Computed values

* AlIn2Cu3O6 (space group C2/m, no. 12), (100) facet, 7.0 Å film: revPBE+D3(BJ) ionization energy 5.40 eV
* ordered Hf0.5Zr0.5S2 (space group P2_1/c, no. 14), (010) facet, 6.3 Å film: HSE06@PBE ionization energy 7.35 eV
* Zr2TiS6, nanosheet: GGA-PBEsol ionization energy 6.14 eV
* MoW2S3Se3, nanosheet: DFT-LDA (remark: doubtful) ionization energy 5.55 eV
* black arsenic, nanosheet, 1 layer: r2SCAN+D4 ionization energy 4.90 eV
* rhombohedral moly disulfide, nanosheet, 3 layers: GGA-PBEsol (remark: doubtful) ionization energy 5.42 eV; vs expt.: MoS2 (2H monolayer, P63/mmc): ionisation energy 6.02 eV (monolayer, UPS)
* ordered SnS1.5Se0.5 (space group P2_1/m, no. 11), nanosheet, 1 layer: HSE06@PBE ionization energy 6.76 eV
* AlN (aluminium nitride), thin (001)-oriented layer, about 10 Å thick, with In for the outermost Al: PBE0@PBE ionization energy 3.06 eV
* GaScAlN3 (space group I4mm, no. 107), (110) facet, 4.3 Å film: GGA-PBEsol ionization energy 4.17 eV
* ZnGeN2 (zinc germanium dinitride) (space group R3m, no. 160), (11-20) facet, 4.8 Å film: BLYP ionization energy 5.29 eV
* CdI2-type magnesium diiodide, nanosheet, 1 layer: PBE+D3(BJ) ionization energy 6.34 eV
* GaIn2AsP2 (space group Cc, no. 9), (010) facet, 18.5 Å film: HSEsol ionization energy 5.56 eV
* Bi2Sb2Se3Te3 (space group C2/m, no. 12), nanosheet, 2 layers: HSE ionization energy 5.21 eV
* α-cristobalite silicon(IV) oxide (space group P4_12_12, no. 92), (001) facet, 21.1 Å film: r²SCAN ionization energy 8.35 eV; vs expt.: SiO2 (amorphous): ionisation energy 9.4 eV
* CdI2-type hafnium(IV) sulfide, nanosheet, 3 layers: r2SCAN+rVV10 ionization energy 6.66 eV
* scotlandite (lead sulphite), (010) facet, 5.3 Å film: GGA-PBEsol ionization energy 6.21 eV
* ordered Ca0.5Sr0.5O2 (space group I422, no. 97), (100) facet, 7.3 Å film: GGA-PBE ionization energy 3.62 eV
* ordered Sb2Se1.5Te1.5 (space group C2/m, no. 12), (010) facet, 4.1 Å film: r²SCAN ionization energy 5.24 eV
* As2Se2S, nanosheet: WC ionization energy 5.62 eV
* InScY2N4 (space group C2/m, no. 12), (010) facet, 6.7 Å film: r2SCAN+D3(BJ)-ATM ionization energy 3.76 eV
* monoclinic hafnium(IV) oxide (space group P2_1/c, no. 14), (001) facet, 5.2 Å film: GGA-PBEsol ionization energy 7.18 eV
* α-elemental bismuth, (0001) facet, 3.9 Å film: PBEsol+SOC ionization energy 4.06 eV
* RbBSe3 (space group P21/c), (010) surface, 6.1 Å film: GGA-PBEsol ionization energy 3.81 eV
* SnSSe (space group Cm), sheet, 2 layers: HSE06@PBE (remark: doubtful) ionization energy 6.61 eV
* alpha-gallium sesquioxide (space group R-3c, no. 167), (0001) facet, 9.1 Å film: PBE+D3(BJ) ionization energy 6.84 eV
* GeSc2SeTe3 (space group Imm2, no. 44), (010) facet, 5.9 Å film: GGA-PBE ionization energy 4.74 eV
* As2Se3 (diarsenic triselenide) (space group C2/m, no. 12), nanosheet, 1 layer: PBE+D3(BJ) ionization energy 5.13 eV
* Ga2InP3 (space group Cmc2_1, no. 36), (110) facet, 7.8 Å film: PBEsol+D3 ionization energy 5.40 eV
* MoW2S5Te (space group Cm, no. 8), nanosheet, 2 layers: GGA-PBE (remark: doubtful) ionization energy 5.54 eV
* ordered In0.5Ga0.5N (space group Pmc2_1, no. 26), (010) facet, 5.9 Å film: GGA-PBE ionization energy 5.15 eV
* ordered As2Te0.5Se2.5, nanosheet: GGA-PBEsol (remark: doubtful) ionization energy 5.00 eV
* zinc-blende gallium monophosphide (space group F-43m, no. 216), (110) facet, 5.8 Å film: GGA-PBE ionization energy 5.40 eV; vs expt.: ionisation energy 5.98 eV (single crystal, (110) face, 1x1 surface)